In experiments on SrF2 (Fm-3m), the ionisation energy is 10.96 eV (printed as work function, counted from valence band top). According to HSE06@PBE, the (111) surface of cubic SrF2 (Fm-3m) (9.9 Å film) has an ionization energy of 9.49 eV. At the DFT-PBEsol level, hexagonal MoTiC2 (No. 187) shows a theoretical energy gap of 0.00 eV. At the PET-OMat-S (machine-learned potential) level, MoReS2Te2 (Imm2) shows an average volume per atom of 22.2 Å³ per atom. Experimentally, bulk Ta2O5 (Amm2) has a band gap of 4.0 eV (powder, diffuse reflectance). According to HSEsol, a B-tantala(001) slab (slab thickness = 10.7 Å) has a theoretical energy gap of 4.29 eV. At the DFT-PBE level, cubic molybdenum (No. 229) shows a density of electronic states g(E) within roughly 0.4 eV on either side of the Fermi level of 0.650 states/eV per atom. At the PBE+D3(BJ) level, an ultrathin sheet of monoclinic ordered In0.75Ga0.25Se (No. 6) (1L) (remark: doubtful) shows an E_vac − E_CBM of 4.27 eV. At the PET-OMat-S (machine-learned potential) level, a neutral Al antisite on the Si site in trigonal SiAl2 (No. 164) (27-atom supercell, Al-rich conditions) shows a ΔE_f of -0.13 eV. At the DFT (LDA) level, tetragonal ordered HgTe0.5S0.5 (No. 115) shows an average volume per atom of 29.1 Å³ per atom. At the DFT-PBEsol level, a thin (11-20)-oriented layer of manganese antimonide (ca. 8 Å thick, outermost manganese exchanged for titanium) shows a density of electronic states g(E) within roughly 0.2 eV on either side of the Fermi level of 0.837 states/eV per atom, a spin polarization near E_F of 44.00 % and a highest spin moment of any atom of 2.909 μ_B. According to r2SCAN+rVV10, a neutral Sb antisite on the Ag site (3-fold site) in trigonal Ag5HgSbO6 (No. 163) (26-atom supercell, elemental reference states) (remark: doubtful: it includes the strain energy of another functional's geometry) has a ΔE_f of -0.11 eV. At the RPBE level, a neutral Hf vacancy in m-hafnia (cell size N_atoms = 24) shows a total spin moment m_s of the cell of 4 μ_B and a highest spin moment of any atom of 0.693 μ_B. At the DFT-PBEsol level, a monoclinic ordered CoGe0.5Si0.5(001) slab (No. 4) (slab thickness = 9.1 Å) (remark: doubtful: it includes the strain energy of another functional's geometry) shows a surface energy of 2.23 J/m². At the DFT-PBE level, a rhombohedral In2Al3AsSb4(11-20) slab (No. 160) (slab thickness = 4.4 Å) shows a surface energy of 0.34 J/m². According to DFT-PBEsol, a neutral Si vacancy (site 7 of 9) in GeSi3 (P3m1) (48-atom cell) (remark: doubtful) has a total spin moment m_s of the cell of 0.223 μ_B and a highest spin moment of any atom of 0.012 μ_B. At the DFT-r2SCAN level, a sheet of TaNbCS2 shows a density of electronic states g(E) within roughly 0.4 eV on either side of the Fermi level of 0.269 states/eV per atom and an enthalpy of mixing from the two-dimensional end members Nb2CS2 and Ta2CS2 of the same structure type of -2.693 meV per atom. According to DFT-r2SCAN, an ultrathin sheet of orthorhombic TiSnSe4 (No. 31) (1L) has a vacuum work function of 5.95 eV.